DFT results

* HfZrSe4 (I-4m2): PET-OMat-S (machine-learned potential) frequency of the lowest Γ-point optical mode (negative values denote imaginary frequencies) 27.22 cm⁻¹
* PbSnSSe (Pmm2, orthorhombic), +1.5% shear strain between [010] and [100]: DFT (PBE) (remark: without LO-TO splitting) ω<sub>max</sub>(Γ) 150 cm⁻¹
* Na<sub>5</sub>AuO<sub>2</sub>S (P4/mmm, tetragonal), -0.8% biaxial strain in the (001) plane: PBE0@PBE theoretical smallest valence-to-conduction band gap at the same k-point 4.272 eV
* zinc-blende CdS (F-43m), +2% uniaxial strain along [111]: DFT (PBE) (remark: without LO-TO splitting) ω<sub>max</sub>(Γ) 215 cm⁻¹; vs measured: CdS (F-43m): highest zone-centre phonon = 246 cm⁻¹ (film, 4.1 nm, 100 K, in situ resonant Raman)
* PbSbO<sub>3</sub> (Pm-3m, cubic): SevenNet-l3i5 (machine-learned potential) ΔE<sub>f</sub> -1.12 eV/atom
* SnWO<sub>5</sub> (Pmc2<sub>1</sub>, orthorhombic), +1% uniaxial strain along [001]: DFT (r2SCAN) a-axis length 3.436 Å, b 11.80 Å, lattice parameter c 5.490 Å, calculated density 5.706 g/cc, avg. NN distance r<sub>NN</sub> 1.844 Å, distance from oxygen to the closest atom in its first coordination shell 1.707 Å
* Al<sub>2</sub>SiO<sub>5</sub> (Cmcm, orthorhombic): DFT (LDA) (remark: doubtful: it includes the strain energy of another functional's geometry) relative energy E<sub>rel</sub> (reference: Pnma structure) 41.32 meV per atom
* Hf2SnGeO8 (Immm), +2.4% uniaxial strain along [100]: HSE06@PBE theoretical smallest valence-to-conduction band gap at the same k-point 3.697 eV
* Ca2AsCl (P3m1): PET-MAD-S 1.6 (machine-learned potential) stiffness matrix element C44 2.98 GPa
* Ga<sub>2</sub>NAs (P-4m2, tetragonal): DFT (r2SCAN) frequency of the lowest Γ-point optical mode (negative values denote imaginary frequencies) 111.5 cm⁻¹
* W<sub>3</sub>MoSe<sub>6</sub>Te<sub>2</sub> (Pmm2, orthorhombic): rSCAN theoretical E<sub>g</sub> 0.86 eV
* RuCo2PtAl4 (Cmmm): SevenNet-0 (machine-learned potential) frequency of the lowest Γ-point optical mode (negative values denote imaginary frequencies) 75.28 cm⁻¹
* CuAsO<sub>2</sub> (P2<sub>1</sub>/m, monoclinic), at 4 GPa: PET-OMAD-S (machine-learned potential) enthalpy difference with respect to the P3m1 structure -289.4 meV per atom
* AgAsSe<sub>2</sub> (R-3m, rhombohedral): DFT (PBE) (remark: doubtful) near-Fermi-level density of states (DOS, window half-width ≈ 0.2 eV) 0.132 states/eV per atom
* In2PAs (P3m1), +3% biaxial strain in the (0001) plane, other dimensions held: DFT (PBEsol) (remark: without LO-TO splitting) ω<sub>max</sub>(Γ) 300 cm⁻¹
* InGa<sub>2</sub>As<sub>3</sub> (Imm2, orthorhombic), +1.5% uniaxial strain along [001]: DFT (PBE) strain energy 1.152 meV per atom, uniaxial stress (tension positive) 0.975 GPa
* WNb3 (P4/mmm), +0.8% biaxial strain in the (100) plane: PET-OMat-S (machine-learned potential) strain energy 0.526 meV per atom, average in-plane stress (tensile positive) 0.700 GPa
* W<sub>3</sub>S<sub>4</sub>Se<sub>2</sub>, 2D form: hybrid DFT (HSE06) theoretical E<sub>g</sub> 2.42 eV
* NbMo<sub>3</sub>S<sub>4</sub>Se<sub>4</sub> (Pm, monoclinic): DFT (LDA) volume per atom 18.6 Å^3/atom
* half-Heusler TiNiSi: DFT (r2SCAN) conduction-band effective mass 0.89 mₑ
* GaAl<sub>2</sub>P<sub>3</sub> (Cc, monoclinic), +3.6% biaxial strain in the (010) plane: DFT (PBE) m<sub>h</sub>* (harmonic average over directions) 0.285 mₑ, strain energy 27.61 meV per atom, average in-plane stress (tensile positive) 5.705 GPa
* In3GaAs2Sb2 (P-4m2): hybrid DFT (HSE06) theoretical E<sub>g</sub> 0.00 eV
* La2YAlO6 (R-3): CHGNet 0.3.0 (machine-learned potential) stiffness matrix element C11 224.9 GPa, stiffness matrix element C12 122.6 GPa, stiffness matrix element C13 82.67 GPa, stiffness matrix element C33 206.2 GPa, stiffness matrix element C44 8.58 GPa
* SiGe (P63/mmc): DFT (PBEsol) ΔE<sub>f</sub> 0.28 eV/atom
* Fe6SnAs (P-6m2), -2% biaxial strain in the (0001) plane: CHGNet 0.3.0 (machine-learned potential) volume per atom 12.7 Å^3/atom
* ordered TiS<sub>1.75</sub>Te<sub>0.25</sub> (Pm, monoclinic), +2% biaxial strain in the (001) plane: PBE+D3(BJ) strain energy 7.018 meV per atom, average in-plane stress (tensile positive) 2.950 GPa
* Y<sub>3</sub>Sc<sub>4</sub>InN<sub>8</sub> (Pm, monoclinic), at 3 GPa: hybrid DFT (HSE06) theoretical smallest valence-to-conduction band gap at the same k-point 1.479 eV
* NaBiTi2O6 (I-42m): hybrid DFT (HSE06) theoretical E<sub>g</sub> 3.56 eV; vs measured: Bi0.5Na0.5TiO3 (rhombohedral perovskite, R3c): band gap = 3.07 eV (powder, UV-vis absorption)
* Gd<sub>2</sub>La<sub>5</sub>Pt<sub>16</sub> (I-42m, tetragonal): PBE+U ΔE<sub>f</sub> -1.05 eV/atom
* GeTi3O8 (C2): GLLB-SC theoretical smallest valence-to-conduction band gap at the same k-point 5.921 eV
* CuVOTe (P4/nmm, tetragonal), +0.5% biaxial strain in the (001) plane: DFT (PBEsol) near-Fermi-level density of states (DOS, window half-width ≈ 0.2 eV) 0.538 states/eV per atom, spin polarization near the Fermi level 75.21 %, maximum site-projected spin moment 2.009 μB, strain energy 0.446 meV per atom, average in-plane stress (tensile positive) 0.934 GPa
* SrAlGeH (P3m1): GW (G0W0@PBE) theoretical smallest valence-to-conduction band gap at the same k-point 1.711 eV